First-principles data

* UZr2N3 (Pnma): DFT-r2SCAN average volume per atom 12.9 Å³ per atom
* (102)-oriented Fe5SiB2 surface (I4/mcm): DFT-r2SCAN γ_surf 2.35 J/m2
* Mn7ZnN2 (P4/mmm), (001) surface: DFT-r2SCAN (remark: on the MnZn side of (001), next to Mn) ΔE‡_diss from H2(g) (r²SCAN) 0.165 eV, r2SCAN saddle-point energy for H2 dissociation 0.16 eV
* BaErAgSe3 (Cmcm): DFT-HSE06 (remark: 4f levels left out) calculated direct gap Eg^dir 2.36 eV
* CaAl2Si2-type BaCd2As2 (P-3m1): DFT-HSE06 calculated direct gap Eg^dir 0.98 eV, calculated energy gap including spin-orbit interaction 0.87 eV; vs measured: band gap = 0.4 eV (CaAl2Si2-type trigonal, ceramic, four-probe electrical resistivity versus temperature), band gap = 0.73 eV (powder, photoluminescence)
* Mg2BN2Br (C2/c): a hybrid's calculation of manganese's light (HSE06 ΔSCF on r2SCAN+U's structure, scaled to measurement) Mn²⁺ emission energy 1.983 eV
* CaCu2Zn9 (I4_1/amd): DFT-r2SCAN formation enthalpy -0.22 eV per atom
* ZnInAsSe (Pmn2_1): DFT-HSE06 calculated direct gap Eg^dir 1.09 eV
* Al3BC3 (P6_3/mmc): DFT-r2SCAN density 2.68 g cm⁻³, energy above the convex hull of competing phases 6 meV per atom, cohesive energy (E_coh) 5.91 eV per atom; vs measured: Al3BC3 (phase not stated): density = 2.58 g/cm³ (ceramic)
* (001)-oriented Hg(SCN)2 surface (C2/m): r2SCAN+rVV10 semi-local DFT electron affinity (EA) 3.78 eV, semilocal ionization energy 6.27 eV
* Mn2Sc2O7 (Fd-3m), (110) surface: DFT-r2SCAN γ_surf 1.51 J/m2
* Co2CrGa (Fm-3m): DFT-r2SCAN average volume per atom 11.4 Å³ per atom; vs measured: volume = 12.23 Å³/atom (diffraction)
* (100)-oriented NaSbI4 surface (C2/m): the study of adsorption in HSE06+D4 (starting from r2SCAN+rVV10's structures) E_ads of CO (HSE06+D4) -0.02 eV
* (100)-oriented HfZrC surface (C2/m): RPBE DFT-RPBE adsorption energy E_ads of O -3.041 eV
* Ag16Ge7SiO24 (P1): a calculation of effective masses (r2SCAN on HSE06's structure, without spin-orbit coupling) lightest principal electron mass 0.35 m0, largest principal value of the conduction-band effective mass tensor 0.65 m0, electron density-of-states effective mass 0.48 m0, energy of the next band above the CBM at the same k-point, relative to the CBM 2.16 eV, smallest splitting between the lowest and next conduction bands near the conduction band minimum 1.75 eV, energy separation between the CBM and the opposite-spin conduction band edge 0.00 eV
* Co2CuSnGe (Pmma): DFT-PBEsol (remark: the magnetic order is undecided) maximum local magnetic moment 0.37 μB, net magnetization 0.10 T, magnitude of the spin polarisation P at the Fermi energy 11 %, energy of the lowest non-ferromagnetic order relative to the ferromagnetic state 1 meV per magnetic atom
* BaSrTi2O6 (I4mm): an optimally tuned hybrid (PBE-based, with a spin-orbit correction) calculated optimally tuned hybrid-functional separation between the lowest direct gap and the fundamental gap 0.00 eV
* Pd5Se4 (P21/c), (10-1) surface: DFT-r2SCAN WF 5.26 eV
* Ca2NbO4 (Pbam): DFT-r2SCAN average volume per atom 12.8 Å³ per atom
* Hf20BC4N15 (R3m), non-spin-polarized: DFT-r2SCAN average volume per atom 11.9 Å³ per atom
* CdI2-type GeTe2: r2SCAN+rVV10 formation enthalpy 0.08 eV per atom
* (0001)-oriented MgMnO3 ilmenite surface: DFT-r2SCAN γ_surf 1.12 J/m2
* (10-10)-oriented Zr2Ni3Si surface (P6_3/mmc), non-spin-polarized: DFT-r2SCAN WF 3.67 eV
* β-Sn2P2O7 (P-1): DFT-HSE06 calculated direct gap Eg^dir 4.49 eV